Calculated properties

Mo-W-Ru-Co compound MoWRu4Co2 [P-6m2, no. 187]; PET-OMat-S (machine-learned potential); V/N 13.7 Å³ per atom
Ca2Mg4AsBi3 [Cm], -2.4% uniaxial strain along [001]; DFT-PBE; V/N 28.6 Å³ per atom
platinum phosphide (Pt2P) [Fm-3m, no. 225]; DFT (LDA); V/N 15.1 Å³ per atom
gallium aluminum nitride (Ga5Al3N8) [Cm, no. 8], uniaxial [001] strain of +2%; DFT-PBEsol; V/N 11.1 Å³ per atom
4H-zinc sulfide [P6_3mc, no. 186], initial symmetry P63mc, configuration 2; DFT-PBE; V/N 20.6 Å³ per atom [experiment: volume 19.81 Å³/atom (4-layer polytype, diffraction)]
A15 IrTi3, uniaxial [111] strain of -2.4%; DFT-r2SCAN; V/N 15.6 Å³ per atom [experiment: unstrained IrTi3 (Pm-3n): volume 15.71 Å³/atom (diffraction)]
Ti-Nb compound Ti9Nb [P-6m2, no. 187], uniaxial [0001] strain of -3%; DFT-PBEsol; V/N 16.6 Å³ per atom
lead zinc sulfide (PbZnS2) [R-3m, no. 166]; PBE+SOC; V/N 21.7 Å³ per atom
tetragonal diplatinum silicide; DFT-PBEsol; V/N 15.4 Å³ per atom [experiment: volume 15.49 Å³/atom (diffraction)]
B2 ScCu; DFT-PBE; V/N 17.3 Å³ per atom [experiment: volume 17.26 Å³/atom (diffraction)]
hexagonal lithium antimonide; optB88-vdW; V/N 19.9 Å³ per atom [experiment: volume 19.88 Å³/atom (diffraction)]
NbTi2CN2 [Amm2, no. 38]; PET-OMAD-S (machine-learned potential); V/N 9.9 Å³ per atom